First-principles data

| Crystal | Symmetry | Case | Functional | Result | observed |
|---|---|---|---|---|---|
| CsBi2VO6 | P-1 | - | r2SCAN+rVV10 | calculated least direct gap 3.36 eV | - |
| lithium oxide (Li2O) | P-3 | - | HSE06 | calculated least direct gap 6.70 eV | - |
| TlCaCd4O(OH)6F5 | Pm | - | HSE06 | calculated least direct gap 3.44 eV; calculated band gap with spin-orbit coupling 3.34 eV | - |
| Na2ZnBe2O4 | Cm | - | HSE06 | calculated least direct gap 3.19 eV | - |
| GeB2Se5 | Pmmn | - | r2SCAN+rVV10 | calculated least direct gap 0.65 eV | - |
| Mg3MoN4 | P21/m | - | HSE06 | calculated least direct gap 3.64 eV | - |
| rhenium sulfide selenide (ReSeS) | P-1 | - | HSE06 | calculated least direct gap 1.79 eV | ReSeS (alloy, P-1): optical gap 1.39 eV (exciton peak in optical absorption) |
| arsenic trifluoride (AsF3) | Pna21 | - | r2SCAN+rVV10 | calculated least direct gap 5.82 eV | - |
| SiBAsO6 | P1 | - | HSE06 | calculated least direct gap 6.26 eV | - |
| KCdOF | P63mc | - | HSE06 | calculated least direct gap 2.73 eV; calculated band gap with spin-orbit coupling 2.72 eV | - |
| K4NaBi11Fe12O38 | F-43m | - | HSE06+D3 | calculated least direct gap 2.69 eV; density 6.62 g/cm³; energy above competing phases 105 meV/atom | - |
| Zn2Co3AlS8 | P-43m | - | HSE06 | calculated least direct gap 1.80 eV | - |
| LiCrTe2 | Fd-3m | - | HSE06 | calculated least direct gap 1.09 eV | - |
| KTl2Fe3O6 | P21 | - | HSE06 | calculated least direct gap 3.40 eV | - |
| Li2CaNiO3 | R3m | - | HSE06 | calculated least direct gap 5.34 eV | - |
| CsPaTe3 | P63/mmc | treated as non-magnetic | HSEsol | calculated least direct gap 0.22 eV; density 5.95 g/cm³ | - |
| Li2AgF6 | P-1 | - | HSE06 | calculated least direct gap 3.11 eV | - |
| NiCoO2 | Pnnm | - | r2SCAN+U | calculated least direct gap 2.86 eV | - |
| silicon dicarbodiimide (Si(CN2)2) | Pn-3m | - | HSE06 | calculated least direct gap 5.56 eV | - |
| CuFeO2 | Pmc21 | - | HSE06 | calculated least direct gap 1.90 eV; density 5.28 g/cm³; energy above competing phases 106 meV/atom | CuFeO2 (delafossite, R-3m): density 5.52 g/cm³ (calculated from cell of artificial material, X-ray density) |
| KBaSb | F-43m | - | HSE06 | calculated least direct gap 1.95 eV | - |
| ordered Mg0.5Zn0.5S | Pna21 | - | r2SCANh | calculated least direct gap 4.11 eV; density 3.02 g/cm³; energy above competing phases 22 meV/atom | - |
| FeMoO4 | I41md | - | HSE06 | calculated least direct gap 1.61 eV; density 5.53 g/cm³; energy above competing phases 91 meV/atom | FeMoO4 (β (MnMoO4 type, monoclinic), C2/m): density 4.368 g/cm³ (X-ray density) |
| Ca2PbTe3 | Immm | - | HSE06 | calculated least direct gap 2.19 eV | - |
| lead bismuth oxybromide (PbBiO2Br) | I4mm | - | r2SCAN+rVV10 | calculated least direct gap 2.38 eV | PbBiO2Br (alloy, I4/mmm): band gap 2.47 eV (optical absorption edge) |
| CuZr2O5 | P21/c | - | r2SCAN | calculated least direct gap 1.25 eV | - |
| PbSb2Te4 | C2/m | treated as non-magnetic | r2SCAN | calculated least direct gap 0.66 eV | - |
| Ag6O(SeO4)2 | Fm-3m | no spin | HSE06 | calculated least direct gap 1.31 eV; density 6.06 g/cm³ | - |
| Fe6UO12 | R-3 | - | HSE06 | calculated least direct gap 3.18 eV | - |
| As3F | P-3 | - | HSE06 | calculated least direct gap 1.45 eV | - |
| MgGa2TiO6 | R-3 | - | r2SCAN | calculated least direct gap 2.85 eV | - |
| Y2ZrN2S2 | I4/mcm | - | r2SCAN+rVV10 | calculated least direct gap 1.86 eV | - |